DFT (r2SCAN) predicts that FePd5Pt4Cu2 in P4/mmm, No. 123 has a volume of 14.4 A^3/atom.

r2SCAN+rVV10 gives BaSrCuH5 in Ama2, No. 40 a volume of 14.9 A^3/atom.

r2SCAN+rVV10 gives lutetium sulfide (Lu2S3) in Fddd, No. 70 a net spin moment of 0.00 μB/atom.

DFT (r2SCAN) gives the (001) facet of Mn2Pd7I in I4/mmm, No. 139 a surface energy γ of 0.06 J/m2.

DFT (r2SCAN) gives the (100) surface of Mn4N3 in I4/mmm an E_ad of O using r²SCAN of -1.20 eV, an E_ad of N using r²SCAN of -1.17 eV and a nitrogen adsorption energy minus oxygen adsorption energy with the r2SCAN meta-GGA functional of 0.03 eV.

DFT (r2SCAN) predicts that Ti2Cu2O in P-3m1, No. 164 has a volume of 12.3 A^3/atom.

r2SCAN+rVV10 gives In4Ga3O9(AsO4) in R-3, No. 148 a density of 6.37 g cm⁻³, a signed distance to the hull of all other phases (positive above) of 107 meV atom⁻¹ and an E_coh of 4.67 eV per atom.

PET-MAD corrected by r2SCAN, by classical dynamics predicts that NaCoTiO4 in P21/m, No. 11 (element: Na, temperature: 600, vacancies: 2) (remark: an upper limit) has a log10 Na self-diffusivity (or upper limit) in MD simulations with a DFT-corrected force field at T = 600 K and 2% Na-site vacancy concentration of -5.88 cm²/s and a log Na-ion conductivity (or upper bound) at 600 K with 2% Na vacancies of -0.91 log₁₀ of S/cm.

hybrid DFT (HSE06) predicts that K2ZnO2 in Ibam has a calculated lowest direct bandgap of 3.72 eV.

hybrid DFT (HSE06) predicts that LiAgB2S4 in I-4 has a calculated lowest direct bandgap of 3.43 eV.

DFT (r2SCAN) gives Zn3TaN4 in Pmn21, No. 31 a G of 35 GPa and a Young's modulus of 97 GPa.

DFT (r2SCAN) gives the (111) facet of W3Ru3C in Fd-3m, No. 227 a surface energy γ of 2.47 J/m2.

hybrid DFT (HSE06) predicts that Rb2NaRuBr6 in I4/m, No. 87 has a calculated band gap of 1.98 eV.

DFT (r2SCAN) gives the (112) facet of Ti2TcFe in P4/mmm, No. 123 a work function Φ of 3.97 eV.

QSGW with the vertex gives ordered SnSe0.5S0.5 in R3m, No. 160 a bandgap E_g (QSGW + vertex) of 0.00 eV.

optB86b-vdW gives Bi2Ge3Te6 in R3m, No. 160 a net spin moment of 0.00 μB/atom.

DFT (r2SCAN) predicts that CoTi2Te4 in P2/c has a formation energy of -0.62 eV per atom.

r2SCANh predicts that Rb5Sc5In8O21 in P1, No. 1 has a volume of 15.3 A^3/atom.

r2SCAN+rVV10 predicts that SrSn2As2 in R-3m has a density of 5.73 g cm⁻³, an E_coh of 3.65 eV per atom and a total DOS at the Fermi energy of 0.017 per eV per atom.

r2SCAN+rVV10 gives RbTiTe2 in R-3m, No. 166 a formation energy of -1.02 eV per atom.

DFT (r2SCAN) gives the (111) surface of type-I clathrate Ge in Pm-3n a surface energy γ of 0.92 J/m2. Measurements on Ge (Fd-3m) find a surface energy of 1.06 J/m² ((111) face, specific surface energy of cleavage plane, near liquid nitrogen temperature).

DFT (r2SCAN) predicts that the (10-12) facet of CaRu2O6 in P-31m, No. 162 has a surface energy γ of 0.95 J/m2.

DFT (r2SCAN) predicts that interstitial H in Na9CaZr24N36 in Pm has a H binding energy (one added atom) of 2.02 eV, a ΔV on adding one H atom of -1.5 Å³ and a net cell magnetic moment change ΔM for one added H atom of 0.00 Bohr magnetons.

DFT (r2SCAN) predicts that BaBeO2 in R-3c, No. 167 has a volume of 15.2 A^3/atom.

DFT (r2SCAN) predicts that BeRh2S4 in Fd-3m has a G of 59 GPa and a Young's modulus of 152 GPa.

DFT (r2SCAN) gives Rh4Pd2Be5 in I4/mmm, No. 139 a formation energy of -0.59 eV per atom.

hybrid DFT (HSE06) gives LiMn11Ge11O33(CO3) in P1, No. 1 a calculated band gap of 2.05 eV.

DFT (r2SCAN) predicts that the (01-12) facet of Ni3Ga2Al in P-3m1, No. 164 (no spin) has a work function Φ of 4.85 eV.

DFT (r2SCAN) gives perovskite-type cadmium metagermanate a volume of 10.3 A^3/atom. When CdGeO3 (C2/c) is measured, the volume is 13.41 Å³/atom (diffraction).

DFT (r2SCAN) gives Zn5InTe6 in R3m, No. 160 a volume of 29.3 A^3/atom.

r2SCAN+rVV10 predicts that CsSc3Zr4N8 in P2/m, No. 10 has a compression modulus of 184 GPa.

r2SCAN+rVV10 gives Ra5Sb4Te3 in C2/m, No. 12 a compression modulus of 29 GPa.